Within AM05, CaIn2BaCl6 (R3) (on the lattice of CaIn2PbCl6) is found to have a hole effective mass (harmonic mean over directions) of 3.140 m₀.

W₂ZrTaC₄ (P2/m, No. 10) was studied in GGA-PBEsol, where its ΔEf equals -0.4 eV per atom.

BiAg₃Se₄ (Amm2, No. 38) was studied in GGA-PBEsol, where its D(E) averaged from about 0.4 eV below to about 0.4 eV above EF equals 0.528 states/eV per atom and its energy relative to the I4̄2m ordering equals -1.277 meV per atom.

Within r2SCAN+D3(BJ), Sr3Ta2TiO9 (P-3m1) (-0.8% uniaxial strain along [11-20]) is found to have a D(E) averaged from about 0.4 eV below to about 0.4 eV above EF of 0.225 states/eV per atom, a strain energy per atom of 0.607 meV per atom and a uniaxial stress (tension positive) of -1.935 GPa.

Zn₅Au (P4/mmm, No. 123) was studied in r²SCAN, where its computed VBM–CBM gap equals 0.0 eV.

Within TPSS, Zr2V2C3N (R-3m) is found to have a D(E) averaged from about 0.2 eV below to about 0.2 eV above EF of 0.547 states/eV per atom.

PdK₂S₂ (Cmc2₁, No. 36) was studied in DFT-LDA, where its CBM effective mass equals 0.73 m₀.

Within rVV10, Mn₂NbTe₆ (C2/m, No. 12) is found to have a V/N of 27 Å3/atom.

Within r²SCAN, CuGaO2 (Pna21) (-2.4% biaxial strain in the (010) plane) is found to have a V/N of 12 Å3/atom. As measured, unstrained CuGaO2 (Pna21) has a volume of 11.90 Å³/atom (293 K, diffraction).

Mn2FeAl5 (Amm2) was studied in HSE, where its computed VBM–CBM gap equals 0.0 eV.

Within PET-OMat-S (machine-learned potential), PdFeAs (P4/nmm, No. 129) (remark: without LO-TO splitting) is found to have a highest Γ-point phonon frequency of 313 cm-1.

Within r²SCAN, Bi₂Au₃KRb₂ (R3̄m, No. 166) (sheared by +1.5% between the [0001] and [112̄0] axes) is found to have a CBM effective mass of 0.32 m₀.

SnAl₂ZnN₄ (Pm, No. 6) was studied in rev-vdW-DF2, where its computed VBM–CBM gap equals 1.0 eV.

MgK₂H₄ (I4/mmm, No. 139) was studied in GGA-PBEsol (remark: without LO-TO splitting), where its highest Γ-point phonon frequency equals 1197 cm-1.

Within r²SCAN, GaIn₃AsSb₃ (R3m, No. 160) is found to have a ΔEf of -0.3 eV per atom.

ZnNaCsS₂ (C2/c, No. 15) was studied in r²SCAN, where its CBM effective mass equals 0.28 m₀.

Within r2SCAN+D3(BJ), C₄N₅S₃ (P1̄, No. 2) is found to have a V/N of 14 Å3/atom. As measured, C4N5S3 (P-1) has a volume of 13.91 Å³/atom (293 K, diffraction).

Within MS0, Al₄GaBP₆ (Cm, No. 8) (remark: doubtful: it includes the strain energy of another functional's geometry) is found to have a ΔEf of -0.6 eV per atom.

Within v2-sregTM, V₂NbZrGe₂ (P4mm, No. 99) is found to have a D(E) averaged from about 0.2 eV below to about 0.2 eV above EF of 0.430 states/eV per atom.

Ni₅Fe₃Mn₂ (P4/mmm, No. 123) was studied in r²SCAN (remark: doubtful: it relaxed to a cell whose proportions differ from the given one's by over 8%; without LO-TO splitting), where its highest Γ-point phonon frequency equals 291 cm-1.

Within r²SCAN, AlInP₂ (P4̄m2, No. 115) (+1% [001] uniaxial strain) is found to have a strain energy per atom of 0.536 meV per atom and a uniaxial stress (tension positive) of 0.766 GPa.

Within SevenNet-l3i5 (machine-learned potential), Cu₂Ag₂O₃ (I4₁/amd, No. 141) (3 GPa) is found to have a V/N of 13 Å3/atom. In experiments on Cu2Ag2O3 (I41/amd) at ambient pressure, the volume is 13.22 Å³/atom (diffraction).

C14H20AuF12N2O2 (P2/c) was studied in rVV10 (remark: doubtful: the cells may be in different spin or electronic states, so their differences needn't come from the stated change), where its computed VBM–CBM gap equals 0.0 eV.

Within HISS, VMgF₆ (C2/m, No. 12) (C2/m ordering, 100% unlike pairs) is found to have a computed VBM–CBM gap of 4.7 eV.

Rh₃Pt₃Ti₂ (R3̄m, No. 166) was studied in PET-OMat-S (machine-learned potential), where its incompressibility equals 236 GPa.

Al₄CuIr₂ (R3̄m, No. 166) was studied in GGA-PBEsol, where its V/N equals 15 Å3/atom.

Within PET-OMat-S (machine-learned potential), CrHf2NbN4 (I-4m2) is found to have an incompressibility of 246 GPa.

Within r²SCAN, antiperovskite InSc₃N (Pm3̄m, No. 221) ((111) biaxial strain, ε = +2.4%) is found to have an a-axis lattice constant of 4.520 angstrom, a crystal density of 4.745 g/cm3, a mean nearest-neighbour distance of 2.440 angstrom, a shortest Sc nearest-neighbour distance of 2.260 angstrom, a longest Sc bond length in the first coordination shell of 2.260 angstrom and a strain perpendicular to the (111) plane of -1.011 %. Experiment gives unstrained InSc3N (Pm-3m) a = 4.448 Å (diffraction).

Within MACE-MPA-0 (machine-learned potential), ZrMg₂GeO₆ (R3, No. 146) is found to have a ΔEf of -2.7 eV per atom.

SnSc₂MgO₆ (P6̄m2, No. 187) was studied in SevenNet-0 (machine-learned potential), where its lowest q = 0 optical phonon frequency ν_opt (minus sign if imaginary) equals -76.20 cm-1.

Bi₂Ba₄Se (I4/mmm, No. 139) was studied in HSE, where its computed direct band gap equals 0.725 eV.

Within r²SCAN, Cu₂PtSc₂ (I4/mmm, No. 139) (-2.4% [110] uniaxial strain) is found to have an a-axis lattice constant of 3.287 angstrom, a lattice parameter c of 14.67 angstrom, a crystal density of 8.641 g/cm3, a mean nearest-neighbour distance of 2.655 angstrom, a shortest Pt nearest-neighbour distance of 2.785 angstrom and a longest Pt bond length in the first coordination shell of 3.287 angstrom.